First-principles data

Measurements on CaGaO(BO3) (Ccc2) find a volume of 13.38 Å³/atom (diffraction). When orthorhombic CaGaO(BO3) in Ccc2, No. 37 is calculated with r²SCAN, the average volume per atom is 13.4 Å³ per atom.